With PET-OMAD-S (machine-learned potential), we obtain for SnSi4CGe4 (Imm2, #44) a B0 of 85 GPa.
With PET-OMAD-S (machine-learned potential), we obtain for Zr3TaC4 (Pm-3m, #221) a B0 of 236 GPa.
With PET-OMat-S+D3(BJ) (machine-learned potential), we obtain for ordered Ga0.5In0.5As0.375P0.125Sb0.5 (P3m1, #156) a B0 of 52 GPa.
With SevenNet-l3i5 (machine-learned potential), we obtain for ordered ZnS0.25Se0.25Te0.5 (Cm, #8) a B0 of 53 GPa.
With PET-MAD-S 1.6+D3(BJ) (machine-learned potential), we obtain for Cd2SiGeAs4 (I-4) a B0 of 65 GPa.
Calculations on Zr2NiZnAl2 (C2/m, #12) with PET-OMat-S (machine-learned potential) yield a B0 of 113 GPa.
Calculations on Hf3SnC4 (P-43m, #215) with DFT-PBE yield a B0 of 144 GPa.
Calculations on Sn2GeN4 (P2_1/m, #11) with DFT-PBEsol yield a B0 of 136 GPa.
Experiment gives Zn2SnO4 (Fd-3m) a bulk modulus of 150 GPa (inverse cubic spinel, 300 K, high-pressure synchrotron powder XRD). Calculations on normal spinel dizinc stannate with r2SCAN+D3(BJ)-ATM yield a B0 of 177 GPa.
Calculations on CdAlCrS4 (Imma, #74) with PET-OMat-S (machine-learned potential) yield a B0 of 80 GPa.
With SevenNet-l3i5 (machine-learned potential), we obtain for SbAsO5 (C2/c, #15) a B0 of 75 GPa.
Calculations on L10 PdPt (P4/mmm) with SevenNet-0 (machine-learned potential) yield a B0 of 185 GPa.
With PET-OMat-S (machine-learned potential), we obtain for HfZr5N8 (I-4) a B0 of 123 GPa.
With DFT-PBE, we obtain for PtPdCu2 (C2/m, #12) a B0 of 173 GPa.
With MACE-MPA-0 (machine-learned potential), we obtain for ZnCdHfSnO6 (R3, #146) a B0 of 171 GPa.
Calculations on Ti2V4TaNbSi8 (Amm2) with PET-MAD-S 1.6 (machine-learned potential) (remark: doubtful: it relaxed to a cell whose proportions differ from the given one's by over 8%) yield a B0 of 157 GPa.
With DFT-PBEsol, we obtain for ordered Sr0.5Ca0.5MgO4 (P-1, #2) a B0 of 108 GPa.
Calculations on ordered SrSe0.25S0.75 (Pm-3m, #221) with DFT-PBE yield a B0 of 47 GPa.
With MACE-MPA-0 (machine-learned potential), we obtain for ScInGa2Al4O12 (P1, #1) a B0 of 156 GPa.
Calculations on SnPb3S4 (Pm-3m, #221) with SevenNet-0 (machine-learned potential) yield a B0 of 50 GPa.
With DFT-PBEsol, we obtain for ordered LiZnAs0.25P0.75 (P-43m, #215) a B0 of 68 GPa.
Calculations on Zn5S4Se (R3m) with SevenNet-l3i5+D3(BJ) (machine-learned potential) yield a B0 of 74 GPa.
With Stillinger-Weber (force field), we obtain for Cd2Zn2S3Te (P3m1) a B0 of 82 GPa.
Calculations on ordered Sn0.5Ge0.25Si0.25 (R3m, #160) with PET-OMat-S (machine-learned potential) yield a B0 of 48 GPa.